DFT results

Experiment gives unstrained CaMgC2O6 (dolomite, R-3) c = 16.02 Å (single crystal, X-ray diffraction) and a density of 2.85 g/cm³. When dolomite CaMgC2O6 (uniaxially strained by -0.8% along [11-20]) is calculated with DFT (r2SCAN), the unit-cell edge length c is 15.98 angstrom, the ρ is 2.884 g/cm3, the mean nearest-neighbour (NN) spacing is 1.472 angstrom, the shortest Ca–X distance (X in the first shell) is 2.374 angstrom, the distance from calcium to the furthest atom in its first coordination sphere is 2.376 angstrom and the mean lateral strain ε_lat is 0.278 %.
When Tl3SeO3F3 in R3m is calculated with DFT (r2SCAN) (remark: doubtful: two programs disagree under PBEsol), the unit-cell edge length c is 16.83 angstrom.
In the lab, unstrained GeSe (Pnma) shows a density of 5.6 g/cm³. When GeSe in P63/mmc (+1.2% (10-10) biaxial strain) is calculated with DFT (r2SCAN), the unit-cell edge length c is 7.136 angstrom, the ρ is 5.502 g/cm3, the mean nearest-neighbour (NN) spacing is 2.831 angstrom, the shortest Se–X distance (X in the first shell) is 2.831 angstrom, the distance from selenium to the furthest atom in its first coordination sphere is 2.859 angstrom and the lattice strain Δd/d_0 of the (10-10) planes is -1.207 %.
When Ba3CaTa4Ir4 in I4mm (uniaxially strained by +0.8% along [100]) is calculated with DFT (r2SCAN), the unit-cell edge length c is 15.55 angstrom, the ρ is 10.05 g/cm3, the mean nearest-neighbour (NN) spacing is 2.883 angstrom, the shortest Ta–X distance (X in the first shell) is 2.564 angstrom, the distance from tantalum to the furthest atom in its first coordination sphere is 2.589 angstrom and the mean lateral strain ε_lat is -0.391 %.
In experiments on unstrained TaSe2 (2H, P63/mmc), a = 3.43, c = 12.71 Å and the density is 8.66 g/cm³. We ran r²SCAN+D3(BJ) on 2H-TaSe2 in P63/mmc (-2.4% uniaxial strain along [1-100]) and found that its unit-cell edge length c is 13.00 angstrom, its ρ is 8.541 g/cm3, its mean nearest-neighbour (NN) spacing is 2.570 angstrom, its shortest Se–X distance (X in the first shell) is 2.570 angstrom, its distance from selenium to the furthest atom in its first coordination sphere is 2.593 angstrom and its mean lateral strain ε_lat is 0.552 %.
When CdZr2Mo in P4/mmm is calculated with DFT (r2SCAN) (remark: doubtful), the unit-cell edge length c is 6.883 angstrom.
Measurements on unstrained VCo3 (P63/mmc) find a = 5.032, c = 12.27 Å (diffraction). When VCo3 in P63/mmc (-2% (10-10) biaxial strain) is calculated with DFT (r2SCAN), the unit-cell edge length c is 11.76 angstrom, the ρ is 9.256 g/cm3, the mean nearest-neighbour (NN) spacing is 2.392 angstrom, the shortest V–X distance (X in the first shell) is 2.390 angstrom, the distance from vanadium to the furthest atom in its first coordination sphere is 2.476 angstrom and the lattice strain Δd/d_0 of the (10-10) planes is 1.312 %.
We ran DFT (r2SCAN) on ordered TiP0.5Sb0.5 in P63/mmc (uniaxially strained by -1% along [11-20]) and found that its unit-cell edge length c is 12.60 angstrom, its ρ is 5.745 g/cm3, its mean nearest-neighbour (NN) spacing is 2.538 angstrom, its shortest Sb–X distance (X in the first shell) is 2.813 angstrom, its distance from antimony to the furthest atom in its first coordination sphere is 2.819 angstrom and its mean lateral strain ε_lat is 0.279 %.
Measurements on unstrained Se (A8, P3121) find a = 4.35, c = 4.96 Å. Measurements on unstrained Se (hexagonal (metallic), P3121) find a density of 4.79 g/cm³. We ran r²SCAN+D3(BJ) on t-Se (uniaxially strained by +1.5% along [11-20]) and found that its unit-cell edge length c is 5.012 angstrom, its ρ is 4.825 g/cm3, its mean nearest-neighbour (NN) spacing is 2.382 angstrom, its shortest Se–X distance (X in the first shell) is 2.382 angstrom, its distance from selenium to the furthest atom in its first coordination sphere is 2.383 angstrom and its mean lateral strain ε_lat is -0.450 %.
We ran DFT (r2SCAN) on PbIn2SnO6 in R-3 (remark: doubtful: two programs disagree under PBEsol) and found that its unit-cell edge length c is 17.72 angstrom.
When UAu2Sn in R-3m (uniaxially strained by +1.5% along [1-100]) is calculated with DFT-PBEsol, the unit-cell edge length c is 11.97 angstrom, the ρ is 14.86 g/cm3, the mean nearest-neighbour (NN) spacing is 2.985 angstrom, the shortest Au–X distance (X in the first shell) is 2.978 angstrom, the distance from gold to the furthest atom in its first coordination sphere is 3.040 angstrom and the mean lateral strain ε_lat is -0.615 %.
We ran r²SCAN+D3(BJ) on C4H5N3Se in P-1 (remark: doubtful) and found that its unit-cell edge length c is 6.967 angstrom.